sulfur (S) in P21/c, at a pressure of 3 GPa; HSE06+D3; calculated energy band gap 3.0 eV [experiment: S (orthorhombic, Fddd) at ambient pressure: band gap = 2.6 eV]
MgCdAgInS4 in Cm, applied [001]–[010] shear of +5.4%; MS0; calculated energy band gap 0.8 eV
cubic cesium silver bismuth chloride, -2.25% (001) biaxial strain, out-of-plane dimension fixed; DSH; calculated energy band gap 3.8 eV [experiment: unstrained Cs2AgBiCl6 (cubic double perovskite, Fm-3m): band gap = 2.77 eV (powder, optical absorption)]
C6H6N2O2Te in P-1; HSE06+D3(BJ); calculated energy band gap 3.1 eV